Computed values

According to PBE0, LaOBr (P4/nmm, #129) (using the r²SCAN-relaxed structure) has a calculated smallest valence-to-conduction band separation at the same k-point of 6.02 eV. As measured, it has an optical gap of 5.35 eV (powder, diffuse reflectance edge).
At the HSE06+D3 level, Li2PbGeS4 (I-42m, #121) shows a calculated smallest valence-to-conduction band separation at the same k-point of 3.11 eV.
According to HSEsol, Ba3Ho2P4S16 (Pbcn) (remark: 4f levels left out) has a calculated smallest valence-to-conduction band separation at the same k-point of 3.36 eV.
At the revPBE+D3 level, antifluorite Li2S (Fm-3m, #225) shows a calculated smallest valence-to-conduction band separation at the same k-point of 4.96 eV.
According to OFR2, chalcopyrite CuGaTe2 has a calculated smallest valence-to-conduction band separation at the same k-point of 0.57 eV. In the lab, it shows a band gap of 1.24 eV (chalcopyrite).
At the DD-r2SCANH with spin-orbit coupling level, Bi2WO6 (Pca21) (on the r2SCAN structure) shows a calculated smallest valence-to-conduction band separation at the same k-point of 3.73 eV.
At the B3LYP level, Sr2SnSe5 (P21212, #18) shows a calculated smallest valence-to-conduction band separation at the same k-point of 2.18 eV.
According to B3LYP, tetragonal TlS (I4/mcm, #140) (r2SCAN+rVV10 optimized structure) has a calculated smallest valence-to-conduction band separation at the same k-point of 1.98 eV. In experiments on TlS (α-NaFeO2 type, R-3m), the optical gap is 1.0 eV (normal conditions, approximate, optical absorption).
At the HSEsol level, perovskite KZnF3 (Pm-3m) shows a calculated smallest valence-to-conduction band separation at the same k-point of 8.08 eV.
According to HLE17, β-NaFeO2-type LiGaSe2 (using the r²SCAN-relaxed structure) has a calculated smallest valence-to-conduction band separation at the same k-point of 2.70 eV. As measured, it has a band gap of 3.57 eV.
At the evGW0 level, chalcopyrite ZnGeP2 (I-42d, #122) (using the r²SCAN-relaxed structure) shows a calculated smallest valence-to-conduction band separation at the same k-point of 2.17 eV. In experiments on it, the smallest direct gap is 2.37 eV (chalcopyrite, 300 K, A transition, pseudodirect material).
According to B3LYP, monazite-type SrCrO4 has a calculated smallest valence-to-conduction band separation at the same k-point of 4.67 eV.
At the HSEsol level, MnBr2 (P-3m1, #164) shows a calculated smallest valence-to-conduction band separation at the same k-point of 4.58 eV. When MnBr2 (P-3m1) is measured, the band gap is 5.1 eV (film, 2 layers, 1.7 K, scanning tunnelling spectroscopy).
According to GLLB-SC, NaGe3P3 (Pmc21, #26) (using the r²SCAN-relaxed structure) has a calculated smallest valence-to-conduction band separation at the same k-point of 2.24 eV.
At the PBE0 level, HgCl2 (Pnma, #62) (remark: it relaxed far from the starting structure) shows a calculated smallest valence-to-conduction band separation at the same k-point of 5.19 eV. Experimentally, it has an optical gap of 4.45 eV (300 K, optical absorption edge).
At the HSE06+D3 level, K2Au2SnS4 (P-1) shows a calculated smallest valence-to-conduction band separation at the same k-point of 3.02 eV.
According to r2SCAN+rVV10, beta-Ag2MoO4 has a calculated smallest valence-to-conduction band separation at the same k-point of 2.35 eV. When it is measured, the optical gap is 3.38 eV (the highest of five samples, the lowest being 3.30 eV, at an unstated temperature, by diffuse reflectance, on a powder).
At the HSE06+D3 level, HoCoO3 (Pnma, #62) (remark: 4f levels left out) shows a calculated smallest valence-to-conduction band separation at the same k-point of 3.28 eV.
At the PBEsol-1/2 level, KAsSe2 (Cc, #9) (r2SCAN+rVV10 optimized structure) shows a calculated smallest valence-to-conduction band separation at the same k-point of 2.26 eV.
At the QSGW with the vertex level, rock-salt SnTe (Fm-3m) (on the r2SCAN structure) shows a calculated smallest valence-to-conduction band separation at the same k-point of 0.36 eV. In experiments on SnTe (Fm-3m), the band gap is 0.18 eV.
At the B3LYP level, alpha-CdSO4 (Pmn21) shows a calculated smallest valence-to-conduction band separation at the same k-point of 5.44 eV.
According to B3LYP, C-type Sc2O3 has a calculated smallest valence-to-conduction band separation at the same k-point of 5.93 eV. As measured, Sc2O3 (Ia-3) has a band gap of 6.0 eV (cubic).
At the optB88-vdW level, orthorhombic SiP shows a calculated smallest valence-to-conduction band separation at the same k-point of 1.40 eV. Measurements on it find a band gap of 1.71 eV.
At the LDA level, TlHgCl3 (Pnma, #62) shows a calculated smallest valence-to-conduction band separation at the same k-point of 2.05 eV. As measured, TlHgCl3 (Pnma) has a band gap of 2.74 eV (single crystal, 292 K, optical absorption edge).
According to an optimally tuned hybrid with spin-orbit coupling, CsCuS6 (P-1, #2) (r2SCAN+rVV10 optimized structure) has a calculated smallest valence-to-conduction band separation at the same k-point of 2.55 eV. In experiments on CsCuS6 (P-1), the band gap is 2.2 eV.
At the LC-ωPBE level, Cs2ZnSn3Se8 (P212121, #19) (r2SCAN+rVV10 optimized structure) shows a calculated smallest valence-to-conduction band separation at the same k-point of 6.57 eV. Experimentally, it has a band gap of 2.12 eV (orthorhombic).
According to HSE06, corrected for spin-orbit coupling, TlGaTe2 (I4/mcm, #140) has a calculated smallest valence-to-conduction band separation at the same k-point of 0.81 eV.
At the PBE0 level, pyrochlore Y2Ti2O7 shows a calculated smallest valence-to-conduction band separation at the same k-point of 5.30 eV.
At the r2SCANh level, Tl2O (R-3m) shows a calculated smallest valence-to-conduction band separation at the same k-point of 1.40 eV.
At the HISS level, Sm2Ti2O5S2 (I4/mmm) (on the r2SCAN structure) (remark: 4f levels left out) shows a calculated smallest valence-to-conduction band separation at the same k-point of 2.49 eV. Experiment gives Sm2Ti2O5S2 (I4/mmm) a band gap of 2.1 eV.
According to HISS, kesterite Cu2ZnGeSe4 (using the r²SCAN-relaxed structure) has a calculated smallest valence-to-conduction band separation at the same k-point of 1.48 eV. In the lab, Cu2ZnGeSe4 (I-4) shows a band gap of 1.38 eV (powder, diffuse reflectance).
According to revPBE, CdCl2-type NiI2 (R-3m) (remark: it relaxed far from the starting structure) has a calculated smallest valence-to-conduction band separation at the same k-point of 1.22 eV. Experiment gives NiI2 (P-3m1) a band gap of 2.03 eV (film, 1 layer, 2 K, scanning tunnelling spectroscopy).